DFT results

## Ho$_{5}$FrS$_{8}$ (C2/m, No. 12)
r2SCAN+rVV10 results
remark: 4f levels left out
energy above hull: 1 meV/atom
density: 5.83 g/cm³
formation energy with spin-orbit coupling: -2.339 eV/atom

## NaCu2TaS4 (Ama2)
r2SCAN results
nearest neighbours (Ta–S): 2.27 Å
nearest neighbours (Cu–S): 2.31 Å
nearest neighbours (Na–S): 2.82 Å

## ReSbOF$_{9}$ (P2$_{1}$/c, No. 14)
r2SCAN+rVV10 results
volume: 13 Å³ per atom
measured: volume = 14.71 Å³/atom (diffraction)

## NdCo2P2 (I4/mmm)
r2SCAN results
colour CIELAB (L*): 72
colour CIELAB (a*): 2
colour CIELAB (b*): 5
colour CIELAB (C*): 6

## AgB$_{4}$O$_{6}$F (C2, No. 5)
r2SCAN results
hole density of states mass: 18 m_e
effective density of valence states at 300 K: 1.9e+21 per cm³
distance to the next valence band: 0.00 eV

## In$_{3}$AgHf$_{2}$ (P4/mmm, No. 123)
r2SCAN results
permittivity at 633 nm (ε1): 2.6
permittivity at 633 nm (ε2): 25

## PbMoF5 (C2/c)
r2SCAN+U results
energy of formation: -2.7 eV per atom

## La6CoBi2 (Amm2)
r2SCAN+rVV10 results
plasma frequency: 1.45 eV
rms Fermi velocity: 2.06 ×10⁵ m/s
resistivity times mean free path: 52.1 ×10⁻¹⁶ Ω m²
lowest plasma frequency: 1.17 eV
highest plasma frequency: 1.64 eV
resistivity times mean free path along best axis: 43.2 ×10⁻¹⁶ Ω m²

## NiFr$_{2}$H$_{4}$ (P4$_{2}$/mnm, No. 136)
r2SCAN results
energy of formation: -0.2 eV per atom

## SrB2TeO6 (R-3)
r2SCAN results
field gradient Vzz (Sr): -5.07 ×10²¹ V/m²
field gradient's asymmetry (Sr): 0.00
quadrupole coupling size (Sr): 37.4 MHz
highest NQR line (Sr): 6.23 MHz
field gradient Vzz (B): 2.62 ×10²¹ V/m²
field gradient's asymmetry (B): 0.00

## CaO$_{2}$ (Pna2$_{1}$, No. 33)
r2SCAN results
shear modulus: 50.7 GPa
Young's modulus: 130 GPa
Poisson ratio: 0.28
density: 3.22 g/cm³
hydrostatic bulk modulus: 101 GPa
universal anisotropy index: 0.18
measured: CaO2 (I4/mmm): density = 3.23 g/cm³

## VGa$_{2}$FeO$_{6}$ (C2/c, No. 15)
r2SCAN+U results
electrons per atom (filled shells, V 3d): 2.9
band centre from the valence band top (filled shells, V 3d): -4.12 eV
electrons per atom (filled shells, O 2p): 5.0
band centre from the valence band top (filled shells, O 2p): -4.43 eV

## Gd$_{2}$B$_{4}$O$_{9}$ (P$\bar{1}$, No. 2)
r2SCAN results
energy of formation: -3.1 eV per atom

## ZrV2Mn3 (P4/mmm)
r2SCAN results
states at the Fermi level: 0.58 per eV per atom

## YBaNaCl$_{6}$ (P$\bar{3}$1c, No. 163)
HSE06 results
calculated least direct gap: 6.73 eV
calculated band gap with spin-orbit coupling: 6.68 eV

## SrCuZnP$_{2}$O$_{8}$ (P$\bar{1}$, No. 2)
r2SCAN+U results
Curie Weiss temperature: 0.035 K